orthorhombic VGaO4 [Cmcm] by PBEsol+U => directionally averaged hole effective mass (harmonic mean) 1.756 mₑ
monoclinic Ca2O2BrCl2 [C2/m] by r2SCAN+rVV10 => density of states N(E) averaged over approximately EF ± 0.4 eV 0.337 states/eV per atom
Al6P5As [P3m1], at 1.5 GPa by HSE03 => computed lowest direct bandgap 2.807 eV
rhombohedral Zn3CdO4 [R3m] by GGA-PBEsol (remark: doubtful: the gap is so narrow that the bands may be crossed or inverted) => computed lowest direct bandgap 0.089 eV [measured: Zn3CdO4 (alloy, P63mc): band gap 2.46 eV (film, near-band-edge luminescence)]
rhombohedral RuCoF6 [R-3], under 3 GPa pressure by SCAN+rVV10 => total magnetic moment per atom 0.6 Bohr magnetons per atom
tetragonal Cr2Nb [I4_1/amd] by PET-OMat-S (machine-learned potential) => largest normal-mode wavenumber at the simulation cell's Brillouin-zone center 390.3 cm⁻¹
tetragonal TiPS [P4/nmm] by r²SCAN => ρ0 × λ (∥ c) 43.16 10⁻¹⁶ Ω m²
monoclinic PbBrI [P2_1/m] by rVV10 => computed bandgap energy 2.2 eV
Na2SnF6 [P-31m] by GGA-PBEsol => incompressibility 42 GPa
orthorhombic NiHf2Si2 [Immm] by SevenNet-0 (machine-learned potential) => heat of formation -0.9 eV/atom
RuNbSb half-Heusler, (001) in-plane biaxial strain of -3.6%, no out-of-plane cell relaxation by r²SCAN => E(ε) − E(0) 73.55 meV per atom, average in-plane stress (σxx + σyy)/2 (tensile > 0) -17.89 GPa
cubic BaO [F-43m] by DFT-LDA => heat of formation -2.8 eV/atom [measured: BaO (Fm-3m): formation enthalpy -133 kcal/mol (291 K)]
rhombohedral B4PNSb2 [R3m] by PET-OMAD-S (machine-learned potential) => volume per atom 13 Å³/atom
Na2CaCd2Te4 [C2/m] by evGW0@PBEsol => computed bandgap energy 2.0 eV
rhombohedral Ti2SiO [R3m] by N12 => density of states N(E) averaged over approximately EF ± 0.2 eV 0.698 states/eV per atom, average Fermi velocity 2.407 10⁵ m/s
triclinic Ga2ZnSTe2Se [P1], biaxial ε∥ = +0.8%, (100) plane by r²SCAN => lattice parameter a 5.732 angstrom, length of lattice vector b 5.879 angstrom, length of lattice vector c 6.918 angstrom, calculated density 5.011 g/cm^3, mean distance to the closest neighbouring atom 2.431 angstrom, shortest S–X distance (X in the first shell) 2.320 angstrom